Compound & Space group & Theory & G-modulus [GPa] & Elastic modulus [GPa] & observed \\
\hline
orthorhombic Bi$_{2}$O$_{5}$Si & Cmc2$_{1}$, orthorhombic & r²SCAN & 51 & 125 & - \\
Hf$_{3}$Mg & Pm$\bar{3}$m, cubic & r²SCAN & 53 & 133 & - \\
V$_{3}$W & Cmmm, orthorhombic & r²SCAN & 58 & 159 & - \\
tetragonal WSi2 & I4/mmm & GGA-PBEsol & 200 & 467 & shear modulus 204 GPa, Young's modulus 438 GPa (tetragonal) \\
CeThN2 & R-3m & r2SCAN+rVV10 & 87 & 217 & - \\
LaCu4Al2 & I4/mmm & r²SCAN & 47 & 123 & - \\
FeNi$_{12}$Si$_{3}$ & P4/mmm, tetragonal & r²SCAN & 114 & 295 & - \\
SrYAgS3 & C2/m & r²SCAN & 31 & 81 & - \\
Au$_{8}$BaSn$_{3}$Sr$_{2}$ & C2/m, monoclinic & r²SCAN & 19 & 51 & - \\
TiAl2 & I41/amd & r²SCAN & 90 & 215 & - \\
Cu$_{2}$Gd$_{2}$Tl & P4/mbm, tetragonal & r²SCAN & 35 & 91 & - \\
UNi2Si2 & I4/mmm & r²SCAN & 76 & 195 & - \\
LaNb$_{4}$O$_{6}$ & P4/mmm, tetragonal & r²SCAN & 115 & 293 & - \\
Ag$_{3}$Pd$_{4}$ & R$\bar{3}$m, rhombohedral & r²SCAN & 50 & 134 & - \\
Al$_{2}$LiRh & Fm$\bar{3}$m, cubic & r2SCAN+rVV10 & 67 & 172 & - \\
Cl$_{10}$Cs$_{4}$Mg$_{3}$ & I4/mmm, tetragonal & r2SCAN+rVV10 & 12 & 32 & - \\
Cu$_{3}$IrMg$_{2}$ & R$\bar{3}$m, rhombohedral & r²SCAN & 52 & 138 & - \\
O$_{7}$TiV$_{2}$ & Pa$\bar{3}$, cubic & r²SCAN & 39 & 97 & - \\
Sb5Se & Imm2 & r2SCAN+rVV10 & 18 & 48 & - \\
K$_{2}$Pb$_{2}$Te$_{3}$ & C2/c, monoclinic & r2SCAN+rVV10 & 8 & 21 & - \\
F$_{6}$GeZn & Fm$\bar{3}$m, cubic & r²SCAN & 39 & 104 & - \\
Hf2ZrN4 & Cmcm & r²SCAN & 139 & 351 & - \\
NiAl24B7N32 & P1 & r²SCAN & 124 & 309 & - \\
Mg$_{8}$Mn$_{3}$O$_{11}$ & R$\bar{3}$m, rhombohedral & r2SCAN+U+rVV10 & 113 & 276 & - \\
AcAl$_{12}$N$_{24}$Sc$_{11}$ & Pm, monoclinic & r²SCAN & 58 & 155 & - \\
AlPdSc$_{2}$ & P4/mmm, tetragonal & r²SCAN & 45 & 117 & - \\
Li2MnZr6Cl15 & I4/mmm & r2SCAN+rVV10 & 22 & 54 & - \\
Ba$_{2}$In$_{5}$Mg$_{3}$ & P$\bar{4}$m2, tetragonal & r²SCAN & 26 & 63 & - \\
TiTa2Nb2 & I4/mmm & r²SCAN & 35 & 99 & - \\
Cu$_{2}$Hf$_{3}$Os & P$\bar{3}$m1, trigonal & GGA-PBEsol & 62 & 166 & - \\
ordered Mg$_{0.8}$Hg$_{0.2}$Se & R3m, rhombohedral & r2SCAN+rVV10 & 16 & 43 & - \\
Li$_{4}$O$_{10}$Ti$_{2}$V$_{3}$ & P$\bar{1}$, triclinic & r2SCAN+U & 83 & 205 & - \\